Calculated properties

PET-OMat-S (machine-learned potential) gives RuRhNiAg (Cmm2, orthorhombic) a ΔHf of 0.4 eV/atom.

DFT (LDA) gives In3AsS3 (Cm, monoclinic) (remark: doubtful: the gap is so narrow that the bands may be crossed or inverted) a computed minimum direct band gap of 0.184 eV.

DFT-PBEsol gives NaH6PO6 (P212121, orthorhombic) an average volume per atom of 10 Å³ per atom. When NaH6PO6 (P212121) is measured, the volume is 9.77 Å³/atom (diffraction).

hybrid DFT (HSE06) gives ZnGa2SeTe3 (C2) a density of 5.408 g/cc, an average nearest-neighbor distance of 2.545 Å, a lattice parameter a of 8.478 Å, a b lattice parameter of 11.60 Å, a lattice parameter c of 8.323 Å and a lattice angle β of the conventional cell of 90.31 deg.

rVV10 gives LaScH2I4 (C2/m, monoclinic) a ΔHf of -1.4 eV/atom.

DFT-PBEsol gives Ru2NiAgAl2 (P4mm, tetragonal) (5 GPa) an average volume per atom of 13 Å³ per atom.

DFT (LDA) predicts that CaLaCu2Pb2 (P-3m1, trigonal) (remark: doubtful: it includes the strain energy of another functional's geometry) has a ΔHf of -0.4 eV/atom.

DFT-PBEsol predicts that Y3Au2Ag3 (P-62m, hexagonal) (+1% axial strain in the [11-20] direction) has an average volume per atom of 22 Å³ per atom.